Calculated properties

PET-OMAD-S (machine-learned potential) predicts that Zn$_3$SeTe$_2$ [No. 156] has a B$_0$ of 53 GPa. DFT-PBE gives ordered Sc$_{0.5}$Al$_{0.5}$N [No. 166] (+2.4% biaxial strain in the (10-10) plane) an atomic volume of 10.3 A^3/atom. GFN1-xTB (tight binding) predicts that rocksalt PbTe [No. 225] (+1.2% uniaxial strain along [001]) has an atomic volume of 30.6 A^3/atom. Experiment gives unstrained PbTe (Fm-3m) a volume of 33.90 Å³/atom (diffraction). MACE-MPA-0 (machine-learned potential) gives RuCoNi [No. 12] (+3% uniaxial strain along [010], other dimensions held) an E(ε) − E(0) of 11.48 meV/atom and a uniaxial tensile stress (negative in compression) of 9.770 GPa. DFT-PBE gives Na2AuAgZn2 [P-6m2] an electronic density of states near the Fermi level (within about 0.2 eV) of 0.322 states/eV per atom. DFT-PBEsol predicts that MgCd$_2$SeTe$_2$ [No. 156] (-2.4% uniaxial strain along [1-100], other dimensions held) (remark: doubtful) has an average high-frequency dielectric constant of 7.488 and a polarization-averaged long-wavelength refractive index of 2.736. DFT (LDA) predicts that NbW$_2$MoSe$_8$ [No. 25] (remark: doubtful) has an electronic density of states near the Fermi level (within about 0.4 eV) of 0.262 states/eV per atom. DFT-PBEsol gives ZnIn$_2$Te$_4$ [No. 227] an atomic volume of 30.6 A^3/atom.